Computed values

According to GGA-PBE, ordered Hf<sub>0.5</sub>Zr<sub>0.5</sub>GeO<sub>4</sub> (P-4m2) has an E<sub>f</sub> of -2.32 eV atom⁻¹. At the GGA-PBEsol level, rock-salt HfN shows a cell volume per atom of 11.4 Å3/atom. In experiments on it, the volume is 11.53 Å³/atom (diffraction). According to rev-vdW-DF2, TaV<sub>2</sub>C<sub>2</sub>Si (P3m1) (remark: doubtful: it includes the strain energy of another functional's geometry) has an E<sub>f</sub> of -0.58 eV atom⁻¹. According to WC, Ni<sub>2</sub>MgSn (Fm-3m) has a D(E) averaged from about 0.2 eV below to about 0.2 eV above E<sub>F</sub> of 0.490 states/eV per atom and a mean Fermi velocity ⟨v<sub>F</sub>⟩ of 6.593 10⁵ m/s. According to WC, ordered Cs<sub>0.5</sub>Rb<sub>0.5</sub>H (P4/mmm) has a m<sub>e</sub>* of 0.48 m0. According to GGA-PBE, InAlBi2 (Pmmm) has a cell volume per atom of 28.6 Å3/atom. At the rev-vdW-DF2 level, ordered MoSe<sub>1.5</sub>Te<sub>0.5</sub> (Imm2) (biaxial ε<sub>∥</sub> = +1.5%, (010) plane) shows a cell volume per atom of 22.2 Å3/atom. At the r²SCAN level, MgCd2ZnTe4 (Cm) (+1.5% shear strain between [100] and [010]) shows a theoretical energy band gap of 1.61 eV. At the HSE06@PBE level, GeSiN2O (Cm) (+1% biaxial strain in the (001) plane) shows a theoretical energy band gap of 5.02 eV. According to GFN1-xTB (tight binding), In<sub>5</sub>ScN<sub>6</sub> (Cm) has a bulk modulus B<sub>0</sub> of 76 GPa. According to PET-OMat-S (machine-learned potential), Hf<sub>2</sub>Au (I4/mmm) (biaxial ε<sub>∥</sub> = +3%, (001) plane) has a min. optical phonon freq. at Γ (imag. as negative) of 78.72 cm-1. At the GGA-PBEsol level, LaLuO<sub>3</sub> (P-3m1) shows a min. optical phonon freq. at Γ (imag. as negative) of 60.25 cm-1, a one-third of the trace of the high-frequency dielectric tensor of 4.781, a directionally averaged long-wavelength refractive index of 2.187 and a Δn (n<sub>e</sub> − n<sub>o</sub>) of -0.032. According to DFT-LDA, HfNiGe<sub>2</sub>Si<sub>2</sub> (F222) has a D(E) averaged from about 0.2 eV below to about 0.2 eV above E<sub>F</sub> of 0.571 states/eV per atom. At the GGA-PBEsol level, Cu2CdSiTe4 (I-42m) (at 4 GPa) shows a m<sub>e</sub>* of 0.19 m0. According to GGA-PBEsol, La<sub>2</sub>MnAlO<sub>6</sub> (P4/mmm) (under 10 GPa) has a cell length a of 3.760 Å, a c-axis lattice parameter of 7.464 Å, a crystallographic density D<sub>x</sub> of 7.172 g/cm³, a mean NN distance of 2.019 Å, a smallest first-neighbour distance of aluminum of 1.834 Å and a d<sub>max</sub> from Al to its first coordination shell of 1.880 Å. At the SevenNet-0 (machine-learned potential) level, ordered Ta<sub>0.25</sub>Nb<sub>0.75</sub>S<sub>2</sub> (P2/m) shows a bulk modulus B<sub>0</sub> of 45 GPa. According to GGA-PBEsol, Li<sub>8</sub>PtO<sub>6</sub> (R-3) (under 2.5 GPa) has a cell volume per atom of 8.2 Å3/atom. At the r²SCAN level, V<sub>4</sub>Sn<sub>2</sub>O<sub>9</sub>F<sub>2</sub> (C2/m) shows a net magnetization of 0.23 μ_B/atom. At the GGA-PBE level, an ultrathin sheet of SnPtS<sub>4</sub> (-1% equibiaxial in-plane strain) shows an EA of 4.84 eV. At the GGA-PBE level, LaMnZn2 (P4/mmm) (-1% uniaxial strain along [100]) shows a net magnetization of 0.80 μ_B/atom. According to DFT-LDA, α-CsPbI<sub>3</sub> (Pm-3m) has a cell volume per atom of 46.6 Å3/atom. In experiments on CsPbI3 (Pnma), the volume is 44.39 Å³/atom (293 K, diffraction). At the SevenNet-0 (machine-learned potential) level, Co<sub>5</sub>Cu (P-6m2) ((0001) in-plane biaxial strain of +3%, no out-of-plane cell relaxation) shows an E<sub>strained</sub> − E<sub>unstrained</sub> of 30.21 meV atom⁻¹ and a direction-averaged in-plane stress σ<sub>ip</sub> (positive for tension) of 13.65 GPa. At the PBE+D3(BJ) level, HfSSe (P3m1) ((0001) in-plane biaxial strain of +3%, no out-of-plane cell relaxation) shows a min. optical phonon freq. at Γ (imag. as negative) of 107.4 cm-1. According to PET-OMat-S (machine-learned potential), ordered W<sub>0.75</sub>Mo<sub>0.25</sub>Ge<sub>0.25</sub>Si<sub>1.75</sub> (Amm2) (biaxial ε<sub>∥</sub> = -3%, (010) plane) has an E<sub>strained</sub> − E<sub>unstrained</sub> of 37.26 meV atom⁻¹ and a direction-averaged in-plane stress σ<sub>ip</sub> (positive for tension) of -15.23 GPa. According to r²SCAN, ordered Na<sub>0.8</sub>Li<sub>0.2</sub>F (I4/mmm) has a theoretical energy band gap of 7.35 eV. According to r²SCAN, Heusler Co<sub>2</sub>MnGa (Fm-3m) has a D(E) averaged from about 0.2 eV below to about 0.2 eV above E<sub>F</sub> of 0.678 states/eV per atom, a mean Fermi velocity ⟨v<sub>F</sub>⟩ of 2.282 10⁵ m/s, a spin polarization ratio near the Fermi energy of 13.89 %, an arithmetic mean of the Voigt and Reuss shear moduli of 101.5 GPa, a Hill-averaged Young's modulus of 257.6 GPa and an elastic constant C<sub>11</sub> of 256.3 GPa. According to rVV10, ordered WSnS<sub>3</sub>Te<sub>0.5</sub>Se<sub>0.5</sub> (P3m1) has a crystallographic density D<sub>x</sub> of 6.115 g/cm³, a mean NN distance of 2.568 Å, a cell length a of 3.583 Å, a c-axis lattice parameter of 24.52 Å and an average distance from the W site to its first coordination shell of 2.523 Å. At the GGA-PBEsol level, Y<sub>2</sub>Hf<sub>2</sub>O<sub>7</sub> pyrochlore (under 4 GPa) shows a cell volume per atom of 12.5 Å3/atom. At the r²SCAN level, Pd<sub>6</sub>AlBBi (P-6) (ε_[0001] = -3.6%, uniaxial) shows a cell length a of 7.167 Å, a c-axis lattice parameter of 3.019 Å, a crystallographic density D<sub>x</sub> of 10.95 g/cm³, a mean NN distance of 2.405 Å, a smallest first-neighbour distance of palladium of 2.213 Å and a d<sub>max</sub> from Pd to its first coordination shell of 2.487 Å. According to MACE-MPA-0 (machine-learned potential), RuIrCu6Al8 (Cmmm) (-0.5% uniaxial strain along [100]) has an E<sub>strained</sub> − E<sub>unstrained</sub> of 0.098 meV atom⁻¹ and a tension-positive uniaxial stress of -0.479 GPa. At the WC level, ordered In<sub>0.5</sub>Al<sub>0.5</sub>As<sub>0.5</sub>Sb<sub>0.5</sub> (Pmm2) (under 2 GPa) shows a D(E) averaged from about 0.2 eV below to about 0.2 eV above E<sub>F</sub> of 0.387 states/eV per atom. According to GGA-PBEsol, In<sub>2</sub>GeSiO<sub>7</sub> (Cm) (biaxial ε<sub>∥</sub> = +1.2%, (001) plane) has a theoretical direct gap E<sub>g</sub>,dir of 2.340 eV.